First-principles data

[EAM (force field)] rhombohedral CoPd₂Ni in No. 160: volume = 13.2 Å^3/atom
[PBEsol] 4H-ZnS in No. 186: volume = 19.2 Å^3/atom; vs measured: volume 19.81 Å³/atom (4-layer polytype, diffraction)
[MACE-MPA-0 (machine-learned potential)] orthorhombic NaP in No. 19: volume = 21.3 Å^3/atom; vs measured: volume 21.60 Å³/atom (diffraction)
[PET-OMat-S (machine-learned potential)] trigonal Pd₂AgSn₂ in No. 164: volume = 20.4 Å^3/atom